Compound; Space group; Case; Method; Remark; Result; measured
BaPbNb2O6; P4/mmm, tetragonal; -; GGA-PBE; -; D(E) averaged from about 0.2 eV below to about 0.2 eV above E_F 0.298 states/eV per atom; -
Mg5S3Se2; R3m, rhombohedral; -; GGA-PBEsol; -; "crystal density 2.609 g cm⁻³; average nearest-neighbor distance ⟨d_NN⟩ 2.469 Å; lattice parameter along the a axis 4.084 Å; lattice parameter c 49.66 Å; mean Mg-site bond distance (CN = 4) 2.496 Å"; -
PbC3; P-4m2, tetragonal; -; GGA-PBE; -; mean atomic volume 12.3 Å³/atom; -
Cd2SSe; P3m1, trigonal; +2.25% biaxial strain in the (11-20) plane; GGA-PBEsol; -; "hole effective mass m_h* harmonically averaged over directions 0.231 mₑ; strain energy per atom 6.187 meV/atom; mean in-plane stress σ_∥ (positive = tensile) 1.789 GPa"; -
tetragonal SrRuO3; I4/mcm, tetragonal; +1% biaxial strain in the (001) plane; r²SCAN; -; "D(E) averaged from about 0.2 eV below to about 0.2 eV above E_F 0.250 states/eV per atom; spin polarization near E_F -94.80 %; highest spin magnetic moment among all atomic sites 1.104 μB"; unstrained SrRuO3 (Pnma): ordered moment 1.4 μB (for Ru, neutron powder diffraction)
LaNi3Sn2; P6/mmm, hexagonal; -; GGA-PBE; -; E_f -0.32 eV atom⁻¹; -
LiNbO2S; Cc, monoclinic; -; GGA-PBEsol; -; m_e* 0.60 mₑ; -
ScPb2TaO6; P4/mmm, tetragonal; -; optB86b-vdW; doubtful; hole effective mass m_h* harmonically averaged over directions 0.501 mₑ; -
WMoCuAl5; P4/mmm, tetragonal; +3% biaxial strain in the (110) plane; GGA-PBE; -; "strain energy per atom 28.77 meV/atom; mean in-plane stress σ_∥ (positive = tensile) 9.819 GPa"; -
Mg2HfPbO6; Amm2, orthorhombic; -; DFT-LDA; doubtful; "orientationally averaged electronic relative permittivity ε_r,∞ 4.583; polarization-averaged long-wavelength refractive index 2.141"; -
B2 WMo; Pm-3m, cubic; +1.5% biaxial strain in the (001) plane; PET-MAD-S 1.6 (machine-learned potential); -; lowest zone-centre optic mode frequency (negative when imaginary) 171.2 cm⁻¹; -
PdRuSi; P-62m, hexagonal; -; PET-OMat-S (machine-learned potential); without LO-TO splitting; highest phonon wavenumber at q = 0 (without LO–TO splitting) 392 cm⁻¹; -
PdNiGeSi; Pmc2_1, orthorhombic; -; GGA-PBEsol; -; D(E) averaged from about 0.2 eV below to about 0.2 eV above E_F 0.284 states/eV per atom; -
NaYAsBr; P4/mmm, tetragonal; -2% biaxial strain in the (001) plane; GGA-PBEsol; doubtful; D(E) averaged from about 0.2 eV below to about 0.2 eV above E_F 0.034 states/eV per atom; -
ZrSnS4; -; 2D sheet, +0.5% biaxial strain in its plane; DFT-LDA; -; ionization potential (IP) 6.67 eV; -
As3Se2S; P-3m1, trigonal; -; GGA-PBEsol; -; E_f 0.08 eV atom⁻¹; -
Hf2Ti3SiCN3; Imm2, orthorhombic; -; GGA-PBE; -; D(E) averaged from about 0.2 eV below to about 0.2 eV above E_F 0.421 states/eV per atom; -
TiO2; P3_121, trigonal; +1% uniaxial strain along [11-20], other dimensions held; GFN1-xTB (tight binding); -; "strain energy per atom 0.418 meV/atom; σ_uniaxial (tensile > 0) 0.783 GPa"; -
BaPbCu4O4; I-4m2, tetragonal; -; revPBE; -; m_e* 0.85 mₑ; -
Sc2BiAlO6; P-6m2, hexagonal; -; r2SCAN0; -; theoretical bandgap 3.74 eV; -
Cr4AlN3; P6_3/mmc, hexagonal; -; DFT-LDA; -; "D(E) averaged from about 0.4 eV below to about 0.4 eV above E_F 1.071 states/eV per atom; spin polarization near E_F 30.11 %; highest spin magnetic moment among all atomic sites 1.665 μB"; -
Mg2HgIn2Sn; Pm, monoclinic; -; GGA-PBEsol; -; D(E) averaged from about 0.4 eV below to about 0.4 eV above E_F 0.396 states/eV per atom; -
AgCu2Al; P3m1; -; SevenNet-l3i5 (machine-learned potential); without LO-TO splitting; highest phonon wavenumber at q = 0 (without LO–TO splitting) 263 cm⁻¹; -
ZnGd; Pm-3m; -; DFT-LDA; -; theoretical bandgap 0.00 eV; -